When a substitutional antimony impurity at the germanium site (Sb_Ge) in WMoGeSi3 (space group P4mm) (1 in 4) is calculated with r²SCAN+rVV10, the D(E) averaged from about 0.4 eV below to about 0.4 eV above EF is 0.149 states/eV per atom.
We ran DFT (PBEsol) on the (100) surface plane of NbWSi4 (space group Cmmm) (6.8 Å film) and found that its electron work function is 4.3 eV.
As measured, CdSe (P63mc) has a volume of 28.05 Å³/atom (diffraction). When wurtzite cadmium selenide is calculated with PET-OMat-S (machine-learned potential), the volume per atom is 30 Å³/atom.
When the (100) surface of rutile GeO2 (space group P42/mnm) (13.3 Å film) is calculated with rSCAN, the electron affinity (EA) is 6.3 eV.